Simulation summary

orthorhombic Ta$_2$NbAl$_9$ (space group Fmmm); PBE; lattice constant a 5.453 Å; lattice constant b 8.588 Å; lattice constant c 16.36 Å
rhombohedral GaAlO$_3$ (space group R32), substitutional Pb impurity at the Ga site (Pb$_{Ga}$), 1 out of 8; PBE; lattice constant a 5.014 Å; lattice constant c 13.46 Å; mean distance from the doped site to its 6 nearest neighbours 2.288 Å; change in volume per atom 3.725 %
K2NiF4 (space group Fmmm); PBEsol; lattice constant a 5.637 Å; lattice constant b 5.638 Å; lattice constant c 12.94 Å
monoclinic TiCoPd$_3$Si$_{10}$ (space group Cm); PBE; lattice constant a 6.556 Å; lattice constant b 3.785 Å; lattice constant c 19.04 Å
orthorhombic ordered Mg$_{0.875}$Zn$_{0.125}$O (space group Cmmm), substitutional F impurity at the O site (F$_{O}$) (site 2 of 4), 1 out of 16; LDA; lattice constant a 5.955 Å; lattice constant b 11.89 Å; lattice constant c 4.215 Å; mean distance from the doped site to its 6 nearest neighbours 2.195 Å; change in volume per atom 2.936 %
ZrGe3O8 (space group Immm), Bi substituting for Ge (site 2 of 2), 1 in 6; r2SCAN; lattice constant a 6.169 Å; lattice constant b 6.496 Å; lattice constant c 6.576 Å; mean distance from the doped site to its 6 nearest neighbours 2.156 Å; change in volume per atom 6.728 %
tetragonal In$_3$P$_2$As (space group I-4m2); PBE; lattice constant a 4.269 Å; lattice constant c 18.07 Å
PdCrO2 (space group R-3m); PBE (remark: not the ground state); lattice constant a 2.973 Å; lattice constant c 18.12 Å; vs measured: a = 2.923, c = 18.093 Å (delafossite, 300 K, hexagonal setting, synchrotron X-ray powder diffraction)
GaAlSb2 (space group P-4m2); PBE; lattice constant a 4.394 Å; lattice constant c 6.209 Å; density 4.712 g/cm³; mean distance to the nearest neighbour 2.690 Å; mean distance from Ga to its 4 nearest neighbours 2.691 Å
Li3AlH6 (space group R-3), Hg substituting for Al (site 2 of 2), 1 in 4; r2SCAN; lattice constant a 8.104 Å; lattice constant c 9.387 Å; mean distance from the doped site to its 6 nearest neighbours 1.917 Å; change in volume per atom 3.795 %
t-ZrO$_2$, substitutional Ti impurity at the Zr site (Ti$_{Zr}$), 1 out of 8; PBEsol (remark: doubtful: the cells may differ in a second way, such as a distortion that only some of them made, so their differences needn't come from the stated change); lattice constant a 3.588 Å; lattice constant c 5.076 Å
tetragonal Fe$_2$CoNi (space group P4/mmm); LDA; lattice constant a 2.414 Å; lattice constant c 6.888 Å; density 9.490 g/cm³; mean distance to the nearest neighbour 2.404 Å; shortest distance between two atoms 2.400 Å